DFT results

Compound & Space group & Case & measured & Functional & Result \\
\hline
tetragonal perovskite monostrontium ruthenate & I4/mcm, no. 140 & (001) plane strained biaxially by -0.8% & unstrained SrRuO3 (orthorhombic perovskite, Pnma): density 6518 kg/m³ & DFT-PBE & unit cell dimension a 5.517 Å; c 8.084 Å; crystallographic density Dx 6.389 g/cm3; nearest-neighbor distance averaged over all atoms 2.108 Å; smallest first-neighbour distance of oxygen 1.988 Å; longest O bond length in the first coordination shell 2.021 Å \\
NaMgCoF6 & C2 & - & - & PBE+U & unit cell dimension a 15.35 Å; length of lattice vector b 8.933 Å; c 4.796 Å; angle between the a and c axes of the conventional cell 90.10 deg \\
Ti2NbVN4 & C2/m, no. 12 & (001) plane strained biaxially by +3.6% & - & DFT-PBEsol & unit cell dimension a 10.28 Å; length of lattice vector b 3.094 Å; c 5.050 Å; crystallographic density Dx 6.201 g/cm3; nearest-neighbor distance averaged over all atoms 2.069 Å; smallest first-neighbour distance of titanium 2.023 Å \\
Sr2MnAlF9 & P21 & - & - & PBE+U & unit cell dimension a 5.927 Å; length of lattice vector b 7.473 Å; c 8.491 Å; angle between the a and c axes of the conventional cell 94.40 deg \\
BaSb2O6 (barium metaantimonate) & P-31m, no. 162 & (0001) plane strained biaxially by -0.8% & unstrained BaSb2O6 (PbSb2O6 type, P-31m): a = 5.3, c = 5.75 Å & DFT-PBEsol & unit cell dimension a 5.304 Å; c 5.821 Å; crystallographic density Dx 5.583 g/cm3; nearest-neighbor distance averaged over all atoms 2.083 Å; smallest first-neighbour distance of oxygen 2.007 Å; longest O bond length in the first coordination shell 2.007 Å \\
VSnS4 & - & 2D slab & - & DFT-PBEsol & unit cell dimension a 3.402 Å; length of lattice vector b 6.220 Å; nearest-neighbor distance averaged over all atoms 2.395 Å; vertical height h between the lowest and highest atoms 2.866 Å; smallest first-neighbour distance of sulfur 2.354 Å; longest S bond length in the first coordination shell 2.580 Å \\
K2PtBr4 (potassium bromoplatinite) & P4/mmm, no. 123 & (001) plane strained biaxially by +0.8% & unstrained K2PtBr4 (P4/mmm): a = 7.35, c = 4.326 Å (cell quoted from ICSD 6063) & DFT-PBE & unit cell dimension a 7.559 Å; c 4.462 Å; crystallographic density Dx 3.862 g/cm3; nearest-neighbor distance averaged over all atoms 2.759 Å; smallest first-neighbour distance of bromine 2.467 Å; longest Br bond length in the first coordination shell 2.467 Å \\
Au3PdCu4Sn4 & Amm2, no. 38 & -0.75% [100] uniaxial strain & - & DFT-PBEsol & unit cell dimension a 5.638 Å; length of lattice vector b 5.681 Å; c 12.96 Å; crystallographic density Dx 11.41 g/cm3; nearest-neighbor distance averaged over all atoms 2.654 Å; smallest first-neighbour distance of tin 2.663 Å \\
beta-cobalt metal & - & - & a = 3.545 Å (α (fcc), above 422 °C), density 8.8 g/cm³ (fcc, 298 K) & DFT-PBEsol & unit cell dimension a 3.463 Å; crystallographic density Dx 9.426 g/cm3; nearest-neighbor distance averaged over all atoms 2.449 Å \\
In4As3P & P-43m, no. 215 & - & - & DFT-PBE & unit cell dimension a 6.130 Å; crystallographic density Dx 5.155 g/cm3; nearest-neighbor distance averaged over all atoms 2.631 Å \\
PtHg4 & Im-3m, no. 229 & - & a = 6.18 Å & DFT-r2SCAN & unit cell dimension a 6.303 Å; crystallographic density Dx 13.23 g/cm3; nearest-neighbor distance averaged over all atoms 2.729 Å \\
In3Al3AsSb5 & Pmm2, no. 25 & (001) plane strained biaxially by +1% & - & DFT-r2SCAN & unit cell dimension a 4.479 Å; length of lattice vector b 4.496 Å; c 18.64 Å; crystallographic density Dx 4.907 g/cm3; nearest-neighbor distance averaged over all atoms 2.689 Å; smallest first-neighbour distance of antimony 2.683 Å \\